Compound	Symmetry	Case	Theory	Remark	Smallest direct quasiparticle gap from G0W0 on top of r2SCAN [eV]	Energy difference between the lowest direct and fundamental quasiparticle gaps (G₀W₀, r²SCAN starting point) [eV]	experiment
Ca₂SiP₄	I4̄2d	-	G0W0@r²SCAN	-	1.55	0.00	-
NbPrBa₂O₆	P2₁/c	-	G0W0@r²SCAN	4f levels left out	5.03	0.06	-
Hg2GeSe4	I-4	-	G0W0@r²SCAN	-	1.35	0.00	band gap = 1.17 eV (powder, UV-vis diffuse reflectance)
LiBS₂O₈	P4̄	-	G0W0@r²SCAN	-	10.89	0.10	-
InRh(BO3)2	R-3	start: r²SCAN	G0W0@r²SCAN	-	4.25	0.02	-
CaSn(BO3)2	R-3	start: r²SCAN	G0W0@r²SCAN	-	7.38	0.35	-
Zr₂N₂Se	P6₃/mmc	-	G0W0@r²SCAN	-	2.39	1.21	-
delafossite ScAgO₂	R3̄m	-	G0W0@r²SCAN	-	4.35	0.64	-
magnesite (MgCO₃)	R3̄c	-	G0W0@r²SCAN	-	9.59	0.45	-
K₃As	P6₃/mmc	-	G0W0@r²SCAN	-	0.99	0.03	-
Cd₂Ba₃Sb₂Te₂	P3̄m1	start: r²SCAN	G0W0@r²SCAN	-	0.87	0.00	-
NaBeN	Cmce	start: r²SCAN	G0W0@r²SCAN	-	3.24	0.10	-
In₃CsAs₂Te₂	I4̄m2	start: r²SCAN	G0W0@r²SCAN	-	1.20	0.00	-
MgSiF6	P312	-	G0W0@r²SCAN	-	13.79	0.18	-
ZnTbCsSe₃	Cmcm	-	G0W0@r²SCAN	4f levels left out	3.79	0.00	-
Pt₂RbSe₃	R3̄m	-	G0W0@r²SCAN	-	1.74	0.00	-
NbNaKOF₅	Pna2₁	-	G0W0@r²SCAN	-	8.83	0.00	-
SnGeS2	Cm	-	G0W0@r²SCAN	-	1.81	0.10	-
PtCs₂As₂	Cmcm	start: r²SCAN	G0W0@r²SCAN	-	2.31	0.24	-
BeZn₂Cs₂Se₄	C222	-	G0W0@r²SCAN	-	3.94	0.20	-
Mg₃LuRbSe₅	R3m	-	G0W0@r²SCAN	-	4.07	0.15	-
BaHfS3	Pm-3m	-	G0W0@r²SCAN	-	2.22	0.43	-
KNa2LiBe2F8	P-3m1	-	G0W0@r²SCAN	-	12.67	0.02	-
MgBaB₂O₅	C2	-	G0W0@r²SCAN	-	7.81	0.39	-
wolframite InTaO4	P2/c	-	G0W0@r²SCAN	-	5.91	0.21	-
Ba₇BrClF₁₂	P6̄	-	G0W0@r²SCAN	-	8.99	0.00	-
K2VAsO5	Pm	start: r²SCAN	G0W0@r²SCAN	-	3.46	0.00	-
SnP₂Se₆	R3	start: r²SCAN	G0W0@r²SCAN	-	1.75	0.23	-